Ba2HfPbO6 (#123)
functional: GGA-PBEsol
remark: doubtful
directionally averaged hole effective mass (harmonic mean): 0.818 m_0

Ge13Si (#160), biaxial ε_∥ = -3%, (10-10) plane
functional: SevenNet-l3i5 (machine-learned potential)
energy relative to the unstrained structure: 15.30 meV atom⁻¹
direction-averaged in-plane stress σ_ip (positive for tension): -3.581 GPa

kesterite Cu2ZnSnS4, +1.5% [001] uniaxial strain, lateral dimensions fixed
functional: PET-OMat-S (machine-learned potential)
energy relative to the unstrained structure: 1.274 meV atom⁻¹
stress along the uniaxial loading direction (positive for tension): 1.331 GPa

GaAlN2 (P4/mmm), -3% uniaxial strain along [001]
functional: GGA-PBE
a-axis lattice constant: 2.984 Å
c: 4.054 Å
crystallographic density D_x: 5.736 g cm⁻³
average nearest-neighbor distance ⟨d_NN⟩: 2.027 Å
min. Ga–1NN distance: 2.027 Å
distance from Ga to its farthest first-shell neighbor: 2.110 Å

Co3Ag3Ga2 (Pmmm)
functional: MACE-MPA-0 (machine-learned potential)
K_0: 92 GPa

GaAs, biaxial ε_∥ = -1.5%, (001) plane
functional: r2SCAN meta-GGA
crystallographic density D_x: 5.374 g cm⁻³
average nearest-neighbor distance ⟨d_NN⟩: 2.440 Å
min. Ga–1NN distance: 2.440 Å
distance from Ga to its farthest first-shell neighbor: 2.440 Å
strain along the (001) plane normal: 1.269 %
measured: unstrained GaAs (zincblende, F-43m): density 5.3 g/cm³ (300 K)

InS (I4/mcm), +2.25% uniaxial strain along [110], other dimensions held
functional: PET-OMat-S (machine-learned potential)
energy relative to the unstrained structure: 1.307 meV atom⁻¹
stress along the uniaxial loading direction (positive for tension): 0.690 GPa

CoWP (#62), [001], [100] shear strain component = +3.6%
functional: GGA-PBEsol
energy relative to the unstrained structure: 6.788 meV atom⁻¹
shear stress τ: 5.077 GPa

SnGeSe4, 2D form, isotropic in-plane strain of -2.4%
functional: HSEsol
remark: doubtful: the step to a band edge, which was taken from another method's bands, may not hold here
theoretical minimum direct band gap: 0.791 eV

ScGe2SbTe5 (P3m1)
functional: DFT-LDA
average volume per atom: 27.8 Å^3/atom

wurtzite MgO (P63mc), +2.25% biaxial strain in the (0001) plane, other dimensions held
functional: GW (G0W0@PBE)
theoretical electronic band gap: 5.17 eV
measured: unstrained MgO (rock salt, Fm-3m): band gap 7.83 eV

AlBNP (#156), fixed AlBNAs cell
functional: rVV10
theoretical electronic band gap: 0.00 eV

Ga2O3 (R-3)
functional: GGA-PBE
K_0: 160 GPa
measured: Ga2O3 (β, C2/m): bulk modulus 185 GPa (Voigt average from measured single-crystal stiffnesses)

BaSrZr2O6 (#65)
functional: HSE06@PBE
theoretical minimum direct band gap: 5.261 eV

HfTi3Si4 (#47)
functional: GGA-PBE
average volume per atom: 15.4 Å^3/atom

Hf3SSe5, sheet
functional: GGA-PBE
electron affinity (EA): 4.95 eV

Ag5AsBr2 (R-3m)
functional: MACE-MPA-0 (machine-learned potential)
softest optical mode frequency at q = 0 (negative if unstable): 19.55 cm⁻¹

WZrSe4 (#187)
functional: GFN1-xTB (tight binding)
K_0: 50 GPa

AuBiNb2O6 (#25)
functional: GGA-PBEsol
average volume per atom: 13.0 Å^3/atom

Hf3SnO8 (#24)
functional: r2SCAN meta-GGA
formation energy from the elements: -3.37 eV/atom

Li4SiO4 (P-1)
functional: PBE0@PBE
theoretical minimum direct band gap: 7.664 eV

Y2HfGeO7 (#8)
functional: GW (G0W0@PBE)
theoretical minimum direct band gap: 6.217 eV

rock-salt CrN
functional: GGA-PBE
remark: not the ground state
density of electronic states g(E) within roughly 0.2 eV on either side of the Fermi level: 0.813 states/eV per atom
average electron speed at the Fermi level: 2.229 10⁵ m/s
spin polarization near the Fermi level: 78.38 %
maximum local spin moment: 2.923 μ_B
measured: ordered moment 2.4 μB (for Cr, in the orthorhombic phase below the Néel point, by neutron diffraction)

VAsCl, 2D form
functional: GGA-PBE
net spin moment: 0.33 μ_B/atom